Simulation summary

Q: What does RPBE give for tetragonal Se5TaV (I4mm)?
A: The magnetic moment is 0.12 μB per atom.

Task: estimate the PBE result for LiLa2RuO6 (P21/c) (+1.5% biaxial strain in the (100) plane) (remark: not the ground state).
Answer: average volume per atom 12.9 Å³/atom
Measurements on unstrained LiLa2RuO6 (P21/c) find a volume of 12.20 Å³/atom (diffraction).